Computed values

- Li2PtF6 (P42/mnm): HSE06 hybrid DFT calculated minimum direct band gap 4.86 eV
- AgScS2 (R-3m): r2SCAN meta-GGA calculated minimum direct band gap 2.08 eV
- CsLuOF2 (P63/mmc), no spin: HSE06 hybrid DFT calculated minimum direct band gap 5.69 eV, mass density 5.97 g cm⁻³
- Cs3CoBr5 (I4/mcm): DFT (PBE) calculated minimum direct band gap 1.16 eV
- Bi4Si3O12 (bismuth orthosilicate) (I-43m): DFT (PBE) calculated minimum direct band gap 3.90 eV; vs measured: Bi4Si3O12 (I-43d): optical gap = 4.35 eV (single crystal, transmission cut-off wavelength)
- CsIO2F4 (P-1): HSE06 hybrid DFT calculated minimum direct band gap 5.10 eV
- half-Heusler TaRhSn: HSE06 hybrid DFT calculated minimum direct band gap 2.09 eV
- Na2Ag2F9 (Cm): r2SCAN meta-GGA calculated minimum direct band gap 0.46 eV